DFT results

mTASK predicts that CuSrO<sub>2</sub> (space group Cmcm, #63) (at 5 GPa) has an electronic DOS in a window of about ±0.2 eV centered on the Fermi energy of 0.154 states/eV per atom.
SevenNet-l3i5 (machine-learned potential) predicts that SrAgO2 (space group P4/mmm) (+0.8% uniaxial strain along [001]) has an elastic strain energy of 0.365 meV/atom and a uniaxial stress (+ tensile, − compressive) of 0.939 GPa.
GGA-PBEsol gives scandium niobate (space group Cmc2<sub>1</sub>, #36) (+2.4% biaxial strain parallel to (001)) a calculated E<sub>g</sub> of 2.68 eV. As measured, ScNbO4 (P2/c) has an optical gap of 4.8 eV (from a fit with excitons, not a Tauc plot, at room temperature, by diffuse reflectance, on a powder).
DD-r²SCANH predicts that Na5PS (space group P4/mmm) has a calculated minimum direct energy gap of 2.118 eV.
GGA-PBEsol predicts that InCd<sub>2</sub>LiSe<sub>2</sub>S<sub>2</sub> (space group Fmm2, #42) has an atomic volume of 25.2 Å^3/atom.
HSEsol predicts that ZrScN (space group P-6m2, #187) (-1.5% biaxial strain parallel to (11-20)) has an atomic volume of 15.1 Å^3/atom.
HSE gives Hg7Se4Te3 (space group R3m) a calculated E<sub>g</sub> of 0.00 eV.
PBEsol+SOC gives PtCu2 (space group P-3m1) (remark: without LO-TO splitting) a highest-frequency Γ mode without LO–TO splitting of 251 cm⁻¹.
HSE gives titanium nitride (space group P-62m, #189) (lattice parameters set to TiO values) (remark: without LO-TO splitting) a highest-frequency Γ mode without LO–TO splitting of 795 cm⁻¹.
rVV10 predicts that 1T-vanadium diselenide (+1.5% shear, axes [1-100] and [11-20]) has an electronic DOS in a window of about ±0.2 eV centered on the Fermi energy of 0.538 states/eV per atom, a Fermi-surface average of v<sub>F</sub> of 2.796 10⁵ m/s, a spin polarization around the Fermi energy of 7.91 %, a maximum spin magnetic moment on a single atom of 0.835 Bohr magnetons, an elastic strain energy of 0.630 meV/atom and a shear stress σ<sub>s</sub> of 0.650 GPa.
r²SCAN gives SrSnO3 (space group Imma) (+1.5% shear strain between [010] and [100]) a mean NN distance of 2.144 Å, a shortest Sr nearest-neighbour distance of 2.502 Å and a longest Sr bond length in the first coordination shell of 2.666 Å.
r²SCAN predicts that LaZn<sub>2</sub>Si<sub>2</sub> (space group P4/mmm, #123) has a resistivity ρ at 300 K of 16.9 μΩ-cm.